Crystal	Symmetry	Case	experiment	Theory	Bulk modulus [GPa]
rhombohedral Mg3Ti2O5	R-3m	-	-	r2SCAN	201
hexagonal NaReN2	P63/mmc	-	-	r2SCAN	198
hexagonal ZnAl2Rh2O7	P63mc	-	-	r2SCAN	228
trigonal KSn2F5	P3	-	-	r2SCAN	19
cubic Be4P6N12Se	I-43m	-	-	r2SCAN	166
rhombohedral NaScS2	R-3m	-	-	r2SCAN	57
orthorhombic ZrGa2	Cmmm	-	-	r2SCAN	109
monoclinic Nd2MgTiO6	P21/m	-	-	r2SCAN	165
MgF2	P-31m	-	MgF2 (P42/mnm): bulk modulus = 105.1 GPa (Brillouin scattering at room temperature)	r2SCAN	101
monoclinic AlTaO4	P2/c	-	-	r2SCAN	231
K2NiF4-type Sr2HfO4	-	-	-	r2SCAN	133
tetragonal BaNd2CuO5	P4/mbm	-	-	r2SCAN	134
rhombohedral Cu3Ga2Al3	R3m	-	-	r2SCAN	107
monoclinic TaON	P21	-	-	r2SCAN	227
tetragonal ZrOS	-	-	-	r2SCAN	179
tetragonal RhTaO4	I41md	-	-	r²SCAN+rVV10	255
cubic CoAcO3	Pm-3m	spin-restricted	-	r2SCAN	206
cubic Be4P6N12Te	I-43m	-	-	r2SCAN	168
hexagonal NaNbO2	P63/mmc	-	-	r2SCAN	163
delafossite CuTaN2	-	-	-	r2SCAN	220
Dy2NiSi2	Immm	-	-	r2SCAN	95
Ba2ScSbO6	Fm-3m	-	-	r2SCAN	154
HfNF	R-3m	-	-	r2SCAN	200
monoclinic Ba2Pd6Sb	C2/m	-	-	r2SCAN	87
D023 ZrAl3	I4/mmm	-	-	r2SCAN	110
YBO3	R-3c	-	YBO3 (monoclinic pseudo-vaterite, C2/c): bulk modulus = 164 GPa (high-pressure powder XRD)	r2SCAN	147
cristobalite-type PON	I212121	-	PON (alloy, I-42d): bulk modulus = 71 GPa (X-ray diffraction in a diamond anvil cell to 48 GPa)	r2SCAN	58
monoclinic ScGa5(BO3)6	C2	-	-	r2SCAN	206
orthorhombic DyLuS3	Pnma	-	-	r2SCAN	90
monoclinic YTaON2	Cc	-	-	r2SCAN	180
rock-salt BaS	Fm-3m	-	bulk modulus = 55.1 GPa (high-pressure X-ray diffraction)	r2SCAN	44
wurtzite BeSe	-	-	BeSe (zinc blende (B3), F-43m): bulk modulus = 92.2 GPa (powder, 300 K)	r2SCAN	79